First-principles data

DFT-r2SCAN run on Al2 Pd2 Pt1 Zn1 in Pmc21 finished: cell volume per atom = 14.2 Å^3/atom
DFT-r2SCAN run on Bi1 In1 Na2 Se4 in P2/c finished: optical permittivity ε_opt = 10.70, wavenumber of the softest optical phonon = -60 cm^-1, ω_max(Γ) with LO–TO splitting = 222 cm^-1, highest principal index of refraction = 3.44, average Born effective charge of In = 5.33 e
r2SCAN, of the electrons alone, at long wavelengths run on Al1 La2 O6 Sc1 in R-3 finished: n_max − n_min = 0.061, optical index n = 2.138
r2SCAN+rVV10 run on KNaGa2Bi2Sb6 in Pmn21, (010) surface finished: surface energy σ = 0.64 J m-2
DFT-r2SCAN run on Mo2 Re1 W1(221) in Fm-3m finished: surface energy σ = 3.33 J m-2
DFT-r2SCAN run on Al3 Fe3 Mn2 in C2/m finished: largest site-resolved magnetic moment = 2.82 Bohr magnetons, magnetisation μ_0M = 1.43 T, modulus of the electron spin polarization P(E_F) = 30 %
DFT-r2SCAN run on B2 O4 V1 in C2/c finished: bulk modulus B = 207 GPa
DFT-HSE06 run on Ge4 Mg3 Pb2 Se16 Sr2 Tl2 in I-42d finished: E_form = -0.88 eV atom⁻¹
r2SCAN+rVV10 run on Ge1 Se4 Si1 in I-4 finished: cell volume per atom = 26.3 Å^3/atom
DFT-HSE06 run on B2 F2 O7 P2 in P3 finished: computed band gap E_g = 8.91 eV
DFT-r2SCAN run on Cd1 K6 Pb6 Tl6(11-20) in R-3 finished: IP = 2.29 eV
DFT-r2SCAN run on MnGeO4 in Pmmm (remark: without scattering by spins) finished: aa component of the lattice thermal conductivity tensor at 300 K (BTE with r2SCAN force constants) = 32.62 W/m·K, phonon thermal conductivity along b at 300 K from r²SCAN Boltzmann transport calculations = 33.09 W/m·K, c-axis κ_lat at 300 K from first-principles Boltzmann transport (r²SCAN) = 60.67 W/m·K, direction-averaged phonon thermal conductivity of the isotopically pure crystal at 300 K from the Boltzmann transport equation with r2SCAN = 43.50 W/m·K, r2SCAN-BTE phonon thermal conductivity at 300 K, maximised over all directions = 60.67 W/m·K
r2SCAN+rVV10 run on Al1 As1 O6 Pb1 in P312 finished: bulk modulus B = 192 GPa
DFT-r2SCAN run on Ba2 O4 Ta1 in I4/mmm finished: theoretical density = 7.69 g/cm³, E_hull (compound itself excluded from the hull) = 36 meV/atom, atomisation energy per atom = 6.37 eV atom⁻¹, D(E_F) = 0.29 per eV per atom
DFT-r2SCAN run on Ga1 Lu2 Si1 in Amm2 finished: shear modulus μ = 67 GPa, elastic modulus (E) = 160 GPa
r2SCAN, from the optical spectrum run on Ba2Nb2O5 in P4/mmm finished: free-carrier plasma energy = 4.19 eV
DFT-r2SCAN run on Ge1 O4 Ti1 in P2/c finished: static dielectric constant ε_0 = 32.0
DFT-r2SCAN run on Hf1 N2 Ti1 in Fd-3m finished: theoretical density = 9.96 g/cm³, E_hull (compound itself excluded from the hull) = 41 meV/atom, atomisation energy per atom = 7.05 eV atom⁻¹, D(E_F) = 0.39 per eV per atom
perturbation theory (r2SCAN) run on Au1 Ba2 Bi1 in Fm-3m, temperature: 300, bands: hse06, carriers: holes, doping: 19 finished: ε_inf specified in the AMSET settings = 17.4
DFT-r2SCAN run on paracostibite (cobalt antimony sulfide) finished: computed band gap E_g = 0.64 eV; vs observed: band gap 0.69 eV (polycrystal, Arrhenius slope of the intrinsic resistivity above 700 K)
r2SCAN+rVV10 run on Cu2SeS3 in P21 finished: spectral width of the transparent region above the lowest plasmon frequency = 0.00 eV, hyperbolic bandwidth = 0.00 eV, C* (CIE L*C*h) = 23, L* = 51, red–green coordinate a* = -11, color coordinate b* = -20
DFT-r2SCAN run on TiRu4BeSi2 in I41/amd, (101) surface finished: surface energy σ = 2.75 J m-2
r2SCAN+rVV10 run on Cl1 F8 P1 in P-1 finished: net spin moment = 0.00 μB/atom
DFT-r2SCAN run on Ni1 Tc9 in Amm2 finished: net spin moment = 0.00 μB/atom
DFT-HSE06 run on Ga1 O6 Sb3 in P21 finished: computed E_g^dir = 3.34 eV
r2SCAN+rVV10 with independent particles and HSE06's gap, at long wavelengths run on Li2MgSi4Se2S2 in P-3m1 finished: Δn(ω→0) in the IPA = 0.092, static refractive index in the independent-particle approximation = 2.63
DFT-HSE06 run on MoN2 (molybdenum dinitride) in P-6m2 finished: net spin moment = 0.00 μB/atom
r2SCAN+rVV10 run on F6 Hg1 Sb1 in P-1 finished: E_form = -2.14 eV atom⁻¹
DD-r2SCANH with spin-orbit coupling run on Al1 Cs1 S2 in C2/c finished: smallest vertical gap relative to the band gap E_g, both from DD-r2SCANH = 0.01 eV
DFT-r2SCAN run on Pa3 Rh3 Sb4 in R3m finished: bulk modulus B = 89 GPa
DFT-r2SCAN run on Mn8 N9 Ni2 in Cmmm finished: theoretical density = 6.42 g/cm³, E_hull (compound itself excluded from the hull) = 42 meV/atom, atomisation energy per atom = 4.57 eV atom⁻¹, D(E_F) = 0.28 per eV per atom
r2SCAN, harmonic run on WMoTc2 in Fm-3m finished: softest optical mode frequency at the Γ point (r2SCAN, negative for an unstable mode) = -32 cm^-1, largest vibrational wavenumber at the Brillouin-zone centre (r2SCAN, LO shift omitted) = 194 cm^-1, r2SCAN frequency of the softest cell-doubling mode (imaginary shown as negative) = 32 cm^-1, wavenumber of the largest imaginary mode at the r²SCAN level (written as negative, 0 if absent) = -32 cm^-1, ω_max (r2SCAN) = 236 cm^-1